Calculated properties

revTPSS predicts that HfNb2N3 (No. 10) (at 10 GPa) has a calculated bandgap energy of 0.0 eV.
DFT-PBEsol gives MgSc2ZrO6 (No. 123) (remark: without LO-TO splitting) a top zone-centre optical mode of 760 1/cm.
DFT-r2SCAN gives TiSiO4 (No. 31) (on the lattice of SnSiO4) a hole conductivity effective mass (directional harmonic mean) of 1.638 m_e.
DFT-PBE predicts that NbTaV2O8 (No. 6) has a shortest Ta–neighbor distance in the first coordination shell of 1.896 Å and a distance from tantalum to the furthest atom in its first coordination sphere of 2.146 Å.
r²SCAN+rVV10 predicts that AuAg2PdIn (R3m) (remark: doubtful: it includes the strain energy of another functional's geometry) has a ΔE_f of -0.1 eV per atom.
DFT-r2SCAN predicts that SrAl2HfO6 (No. 123) (on the lattice of BaAl2HfO6) has an electron band mass of 0.62 m_e.
DFT-PBEsol gives PbSiGe2 (No. 156) (+2% biaxial strain in the (0001) plane) an average volume per atom of 27 Å³ per atom.
DFT-r2SCAN gives HfTa2Nb2N5 (I4/mmm) a density of electronic states g(E) within roughly 0.2 eV on either side of the Fermi level of 0.314 states/eV per atom.
PET-OMAD-S (machine-learned potential) predicts that Zn5S3SeTe (Imm2) (-0.5% biaxial strain in the (001) plane) has an energy relative to the unstrained structure of 0.271 meV/atom and an average in-plane stress (tensile positive) of -0.418 GPa.
DFT-PBE predicts that Li6BiAs (No. 123) has an electron band mass of 0.35 m_e.
DFT-r2SCAN predicts that alpha-Sn (Fd-3m) has a calculated bandgap energy of 0.0 eV. In the lab, Sn (Fd-3m) shows a band gap of 0.0 eV (α (gray tin), zero-gap).
DFT-PBEsol gives WO3 (Pm-3m) (-4.5% uniaxial strain along [001], other dimensions held) a lowest optical phonon frequency at Γ (imaginary shown as negative) of -334.8 1/cm.
PBE0@PBE gives ZrPtS4 (No. 12) (+1.6% uniaxial strain along [001], other dimensions held) a calculated lowest direct bandgap of 2.254 eV.
DFT-PBE gives GaAlSb2 (Pmc21) an incompressibility of 47 GPa.
DFT-PBEsol gives B20-type MnGe (-0.75% biaxial strain in the (001) plane) a mass per unit volume of 8.345 g/cm3, a nearest-neighbor distance averaged over all atoms of 2.379 Å, a shortest Ge–neighbor distance in the first coordination shell of 2.379 Å, a distance from germanium to the furthest atom in its first coordination sphere of 2.899 Å and an ε_⊥ (normal to the (001) plane) of 0.439 %.
HSEsol predicts that stishovite (SiO2) (No. 136) has a calculated bandgap energy of 7.5 eV. In experiments on it, the optical gap is 8.75 eV (single crystal, 290 K, optical absorption threshold).
DFT-PBEsol predicts that Ba3Al2Sn2 (No. 71) (+1.6% biaxial strain in the (001) plane) has an average volume per atom of 35 Å³ per atom. When unstrained Ba3Al2Sn2 (Immm) is measured, the volume is 35.41 Å³/atom (diffraction).
PBE0 gives orthorhombic SiSe2 a calculated lowest direct bandgap of 3.487 eV.
DFT-r2SCAN gives SrPbTi2O6 (P4/mmm) (-2% biaxial strain in the (001) plane) a hole conductivity effective mass (directional harmonic mean) of 0.771 m_e, an energy relative to the unstrained structure of 11.87 meV/atom and an average in-plane stress (tensile positive) of -8.211 GPa.
DFT-r2SCAN gives marcasite FeS2 (No. 58) (-0.8% uniaxial strain along [001]) an average volume per atom of 13 Å³ per atom. Measurements on unstrained FeS2 (Pnnm) find a volume of 13.61 Å³/atom (diffraction).
DFT (LDA) predicts that a nanosheet of NbWS2Se2 (remark: doubtful) has an electron work function of 5.6 eV.
DFT-PBEsol gives B1 CrN (remark: not the ground state) a total magnetic moment per atom of 0.9 Bohr magnetons per atom.
DFT-PBE predicts that BaSrHfNbO6 (No. 216) has a density of electronic states g(E) within roughly 0.2 eV on either side of the Fermi level of 0.220 states/eV per atom.
DFT-PBE predicts that Pb3C2Ge (P3m1) has an average volume per atom of 24 Å³ per atom.